Simulation summary

Task: estimate the GGA-PBEsol result for CrGaF₆ (P3̄, No. 147).
Answer: V/N 11.7 A^3/atom

Q: What does GGA-PBEsol give for β-Si3N4 (P63/m) (-1.6% uniaxial strain along [0001])?
A: The V/N is 10.4 A^3/atom.
Experimentally, unstrained Si3N4 (P63/m) has a volume of 10.39 Å³/atom (200 K, diffraction).

Task: estimate the GGA-PBEsol result for Sr₂Cr₂O₅ (Pmmm, No. 47) (spin polarisation off).
Answer: V/N 11.8 A^3/atom

Q: What does r²SCAN give for BeCd2Te2Se (Cm)?
A: The V/N is 28.9 A^3/atom.

Q: What does HSE give for Sr₆SSe₃Te₂ (C2/m, No. 12)?
A: The V/N is 32.5 A^3/atom.

Task: estimate the GGA-PBEsol result for In2BSbAs2 (Imm2).
Answer: V/N 24.6 A^3/atom

Task: estimate the PET-OMat-S (machine-learned potential) result for TaTiW₂ (Fm3̄m, No. 225).
Answer: V/N 16.6 A^3/atom

Task: estimate the GGA-PBEsol result for Ni₅CuGa₄ (P4/mmm, No. 123).
Answer: V/N 11.7 A^3/atom

Task: estimate the GGA-PBEsol result for TiNb₃Ga₄ (Pmm2, No. 25).
Answer: V/N 16.1 A^3/atom

Task: estimate the GGA-PBEsol result for TaVCo₂ (P2₁/m, No. 11) (external pressure of 4 GPa).
Answer: V/N 12.6 A^3/atom

Task: estimate the PET-OMAD-S (machine-learned potential) result for cubic Bi₂Sn₂O₇ (+2% equibiaxial strain in (110)).
Answer: V/N 13.9 A^3/atom

Q: What does LDA give for ordered PbSe₀.₅S₁.₅ (Pmc2₁, No. 26)?
A: The V/N is 23.1 A^3/atom.

Q: What does r²SCAN give for MnGaGe (P4/nmm) (spins ferromagnetic)?
A: The V/N is 15.9 A^3/atom.

Q: What does MS2 give for GaNbO4 (Pnc2)?
A: The V/N is 10.7 A^3/atom.
When GaNbO4 (C2) is measured, the volume is 12.59 Å³/atom (diffraction).

Q: What does r2SCAN+D3(BJ) give for Ti2I5Br (Amm2) (+3% biaxial strain in the (001) plane)?
A: The V/N is 36.3 A^3/atom.

Q: What does GGA-PBEsol give for Pd₃AuSn₆ (R3̄m, No. 166)?
A: The V/N is 21.8 A^3/atom.

Q: What does HSE give for Hf₃Pd₂Al₃ (P6̄2m, No. 189) ([11̄00] axis strained uniaxially by -3%)?
A: The V/N is 18.2 A^3/atom.

Task: estimate the rVV10 result for C26H12Br4FeO2S12 (C2/c) (-1% biaxial strain in the (001) plane).
Answer: V/N 14.8 A^3/atom
Measurements on unstrained C26H12Br4FeO2S12 (C2/c) find a volume of 15.47 Å³/atom (296 K, diffraction).

Task: estimate the GGA-PBEsol result for Hf₇P₃ (P6₃mc, No. 186).
Answer: V/N 18.1 A^3/atom

Q: What does r²SCAN give for ZrTi5AlAs2 (Amm2)?
A: The V/N is 17.2 A^3/atom.

Task: estimate the mBEEF result for Sr₃Pb₃N₂Bi₂ (P3̄m1, No. 164) (external pressure of 2 GPa).
Answer: V/N 26.8 A^3/atom

Task: estimate the r²SCAN result for CsCl-type CaHg (Pm-3m).
Answer: V/N 26.5 A^3/atom

Q: What does r²SCAN give for Li2C2N2TeSe (P3m1)?
A: The V/N is 26.0 A^3/atom.

Task: estimate the HSE result for BaRh3Zn2 (P6/mmm) (-1.2% biaxial strain in the (0001) plane).
Answer: V/N 17.9 A^3/atom

Q: What does LDA give for Ag3NbP2Cl2 (Fmm2)?
A: The V/N is 18.1 A^3/atom.

Task: estimate the HSE result for Sb₂InSn (P4/mmm, No. 123).
Answer: V/N 28.3 A^3/atom

Task: estimate the MS1 result for ZrTaC₂ (P3̄m1, No. 164).
Answer: V/N 12.0 A^3/atom

Q: What does r²SCAN give for ScRh₄Ga₃ (Pmmm, No. 47)?
A: The V/N is 14.2 A^3/atom.

Task: estimate the GGA-PBEsol result for Ag₆GeSO₈ (I4₁/amd, No. 141) (+0.5% equibiaxial strain in (001)).
Answer: V/N 13.6 A^3/atom
When unstrained Ag6GeSO8 (I41/amd) is measured, the volume is 14.42 Å³/atom (diffraction).

Task: estimate the MACE-MPA-0 (machine-learned potential) result for RuPtAl (Cmcm).
Answer: V/N 14.3 A^3/atom

Q: What does GGA-PBEsol give for FePt9Cu2 (P4/mmm)?
A: The V/N is 14.2 A^3/atom.

Task: estimate the GGA-PBEsol result for ZnGe₃C₂ (P3m1, No. 156).
Answer: V/N 15.2 A^3/atom